Simulation summary

3R-WS2 [R3m] by GFN1-xTB (tight binding) -> volume 16.9 Å^3/atom [lab value: volume 17.74 Å³/atom (diffraction)]
L10 PdZn by PET-OMat-S (machine-learned potential) -> volume 14.5 Å^3/atom [lab value: volume 14.06 Å³/atom (diffraction)]
Sn3Si [P3m1], -0.75% uniaxial strain along [0001] by DFT-PBE -> volume 32.3 Å^3/atom
B27 TiSi by PET-OMat-S (machine-learned potential) -> volume 14.9 Å^3/atom
TaNbN$_2$ [P$\bar{6}$], -0.8% biaxial strain in the (0001) plane by PET-OMat-S (machine-learned potential) -> volume 11.6 Å^3/atom
HfSiC$_2$ [Pm] by PET-MAD-S 1.6 (machine-learned potential) -> volume 12.4 Å^3/atom
Ca$_2$N [R$\bar{3}$m] by r2SCAN+rVV10 -> volume 23.8 Å^3/atom [lab value: volume 24.02 Å³/atom (298 K, diffraction)]
Pt$_3$Al$_4$ [C2/m] by DFT-PBEsol -> volume 17.1 Å^3/atom
MgZnO$_2$ [R3m], -1.2% biaxial strain in the (0001) plane by revPBE+D3 -> volume 12.2 Å^3/atom
ScHfCo$_2$ [P4/mmm], P4/mmm order with 67% unlike pairs by DFT-PBE -> volume 15.6 Å^3/atom
rutile VO$_2$ [P4$_2$/mnm] by DFT-PBE -> volume 10.0 Å^3/atom [lab value: volume 9.77 Å³/atom (diffraction)]
ScNi$_2$Si$_2$ [I4/mmm] by MACE-MPA-0 (machine-learned potential) -> volume 14.0 Å^3/atom
NiCu$_5$ [P4/mmm] by PET-OMat-S (machine-learned potential) -> volume 11.6 Å^3/atom
B2 CoGa [Pm$\bar{3}$m], -3.6% uniaxial strain along [110] by DFT (r2SCAN) -> volume 11.4 Å^3/atom [lab value: unstrained CoGa (Pm-3m): volume 11.98 Å³/atom (diffraction)]
InGa$_2$Al$_3$N$_6$ [P31m] by PET-MAD-S 1.6 (machine-learned potential) -> volume 11.5 Å^3/atom
beta-cristobalite-type GeO$_2$ [I$\bar{4}$2d] by PBE+D3(BJ) -> volume 16.0 Å^3/atom [lab value: GeO2 (P42/mnm): volume 9.20 Å³/atom (diffraction)]